Task: estimate the r2SCAN+U result for Ga2Fe2Sr4O11 (Fmmm) (remark: the magnetic order is undecided).
Answer: magnetization M 0.42 μB per atom

Q: What does r²SCAN give for TiFe2Be (Fm-3m)?
A: The magnetization M is 0.49 μB per atom.

Task: estimate the r²SCAN result for V2OsC (P63/mmc).
Answer: density 11.12 g cm⁻³, energy relative to the most stable decomposition products 20 meV per atom, cohesive energy 6.74 eV per atom and DOS(EF) 0.55 per eV per atom

Q: What does r2SCAN+D4 give for AlLiAsCl7 (P6_3mc)?
A: The ΔEf is -1.46 eV per atom.

Q: What does r2SCAN+U give for VBa2F6 (I4/mmm)?
A: The ΔEf is -3.79 eV per atom.

Q: What does r²SCAN give for ThRh (Pnma)?
A: The magnetization M is 0.00 μB per atom.

Q: What does r2SCAN+U give for Fe2YO4 (P2/m)?
A: The volume is 12.6 Å³ per atom.

Task: estimate the r²SCAN result for Zn5Li6O8 (P1).
Answer: volume 10.1 Å³ per atom

Q: What does r2SCANh give for ilmenite-type SnTiO3?
A: The volume is 16.1 Å³ per atom.

Task: estimate the HSE06 result for caesium hexachloroniobate(V) (CsNbCl6) (P6_3mc).
Answer: calculated energy gap 3.37 eV

Task: estimate the PBE result for ZnCo6MnH2 (Fm-3m).
Answer: magnetization M 0.28 μB per atom

Task: estimate the a study of an altermagnet's splitting in HSE06 (with r2SCAN+rVV10's k-mesh correction) result for Mn2CsAsPo (I4mm).
Answer: mean AM spin splitting at the HSE06 level 0.276 eV

Task: estimate the r2SCAN+U result for VFe3Mn2O8 (Cm).
Answer: calculated direct band gap 1.07 eV

Q: What does r2SCANh give for MgZnBe2Se4 (I-4)?
A: The ΔEf is -1.06 eV per atom.

Task: estimate the r²SCAN result for AgCsF5 (P2_1).
Answer: maximum on-site magnetic moment 0.33 μ_B, magnetic polarization J 0.00 T and E(lowest non-FM order) − E(FM) -24.1 meV per magnetic atom

Q: What does PBE give for SnNi2Tm (Fm-3m)?
A: The density is 10.12 g cm⁻³, the energy relative to the most stable decomposition products is 33 meV per atom and the DOS(EF) is 0.69 per eV per atom.

Task: estimate the r²SCAN result for CsLiNpS3 (Cmcm).
Answer: B0 31 GPa

Q: What does HSE06 give for α-quartz-type boron orthophosphate?
A: The calculated energy gap is 9.35 eV.

Q: What does r²SCAN give for NbLuRa2O6 (Fm-3m)?
A: The density is 8.92 g cm⁻³ and the cohesive energy is 6.41 eV per atom.

Task: estimate the r²SCAN result for LuTaN2 (R3m).
Answer: volume 11.7 Å³ per atom

Q: What does r²SCAN give for Al6Cd2Se2S9 (P1)?
A: The magnetization M is 0.00 μB per atom.

Q: What does r2SCAN+rVV10 give for Mn2AsTe (I4/mmm)?
A: The ΔEf is -0.41 eV per atom.

Task: estimate the r²SCAN result for Sr3CrIr2O9 (P4/mmm) (remark: the magnetic order is undecided).
Answer: magnetization M 0.00 μB per atom

Q: What does r²SCAN give for V2Zr3Ge3B (P6_3/mcm)?
A: The magnetization M is 0.00 μB per atom.

Task: estimate the DD-RSH-CAM result for calcium dioxide (CaO2) (Immm).
Answer: calculated bandgap difference (lowest direct − fundamental, DD-RSH-CAM) 0.57 eV

Task: estimate the r2SCAN+U+rVV10 result for TiRbCl3 (Cmcm).
Answer: volume 26.2 Å³ per atom

Q: What does r2SCAN+rVV10 give for SrLiSb (P-6m2) (spin-restricted)?
A: The shear elastic modulus is 25.4 GPa and the Young's modulus E is 61.4 GPa.

Task: estimate the DD-r2SCANH with spin-orbit coupling result for BaB2O4 (P21/c).
Answer: calculated energy gap 9.13 eV
In experiments on BaB2O4 (R3c), the band gap is 6.2 eV (direct).

Task: estimate the r²SCAN result for Pd2Ba3O5 (Immm).
Answer: ΔEf -2.02 eV per atom

Task: estimate the r²SCAN result for SnSrS3 (Pnma).
Answer: ΔEf -1.30 eV per atom

Task: estimate the PBEsol+DMFT at 600 K result for MnRb2Cl5 (P4/nmm) (double counting: following, kelvin: 600).
Answer: magnetic-ion contribution to the states at the poorer edge of that gap 41 %

Task: estimate the PBE result for CrLa2O6 (C2/c).
Answer: calculated energy gap 2.06 eV
Measurements on it find a band gap of 2.39 eV (powder, diffuse reflectance absorption edge).